When Sr2Pt2Cd (space group Immm) is calculated with GGA-PBEsol, the electronic DOS in a window of about ±0.2 eV centered on the Fermi energy is 0.439 states/eV per atom, the orientationally averaged unscreened plasma frequency is 4.598 eV and the direction-averaged ρλ is 15.90 10⁻¹⁶ Ω m².
We ran M06 on Ga2Al3N5 (space group R3m) (-3.6% biaxial strain in the (0001) plane) and found that its calculated VBM–CBM gap is 5.1 eV. Experimentally, Al0.6Ga0.4N (alloy, wurtzite, P63mc) has a band gap of 4.72 eV (film, 295 K, optical transmission).
We ran r2SCAN+SOC on Zr8Fe3Ge (space group P422) and found that its net spin moment is 0.3 Bohr magnetons per atom.
We ran GGA-PBEsol on ordered Sr0.8Ca0.2Te (space group I4/mmm) and found that its m_h* (harmonic average over directions) is 0.325 m_0, its shear modulus (VRH average) is 22.37 GPa, its Hill Young's modulus E_H is 55.74 GPa, its elastic stiffness c11 is 64.69 GPa and its elastic stiffness c12 is 33.69 GPa.
When SbO2At (space group Cmcm) (+1% isotropic strain within the (001) plane) is calculated with HSE06+D3(BJ), the calculated VBM–CBM gap is 0.0 eV.
When SnPbGe3Si3 (space group Pm) (+0.8% isotropic strain within the (001) plane) is calculated with GFN1-xTB (tight binding), the min. optical phonon freq. at Γ (imag. as negative) is -27.83 cm-1.
We ran r²SCAN on NiAs-type BaO (space group P63/mmc) (+1% biaxial strain in the (10-10) plane) and found that its c-axis lattice parameter is 6.681 Å, its D_calc is 6.134 g/cc, its mean nearest-neighbour (NN) spacing is 2.734 Å, its distance from oxygen to the closest atom in its first coordination shell is 2.734 Å, its largest O–ligand distance in the first coordination shell is 2.761 Å and its strain component in the direction normal to (10-10) is -0.875 %. Experiment gives unstrained BaO (rock salt, Fm-3m) a density of 6.001 g/cm³ (296 K, X-ray density).
When CsLaS2O8 (space group P-3m1) is calculated with GGA-PBEsol, the min. optical phonon freq. at Γ (imag. as negative) is -34.26 cm-1, the average ε_∞ is 2.469, the long-wavelength refractive index n_∞ averaged over polarisation directions is 1.571 and the birefringence Δn (n_e − n_o) is -0.027.
When CoAl4 (space group I4/mmm) (+3.38% shear strain between [110] and [001]) is calculated with HSE, the electronic DOS in a window of about ±0.2 eV centered on the Fermi energy is 0.313 states/eV per atom.
When AgCu (space group R-3m) (lattice fixed to that of PtCu) is calculated with HSE, the calculated VBM–CBM gap is 0.0 eV.
When Zr2WIn (space group P4/mmm) is calculated with HSE (remark: without LO-TO splitting), the maximum zone-center phonon frequency (no LO-TO splitting) is 231 cm-1.
We ran r²SCAN on Cd2Zn4SOTe4 (space group C2) and found that its E_form is -0.6 eV per atom.